crystal, space group, case, method, volume [Å³ per atom], experiment
Al3Ag, #194, -, PET-OMat-S (machine-learned potential), 18.5, -
gamma-CuTi-type AgZr, -, +1.2% [110] uniaxial strain, MEAM (force field), 20.1, unstrained AgZr (P4/nmm): volume = 19.85 Å³/atom (diffraction)
B2 RuHf, -, -, PBE, 17.0, volume = 16.77 Å³/atom (diffraction)
BaAlGe, P-6m2, -, PBE+D3(BJ), 28.2, -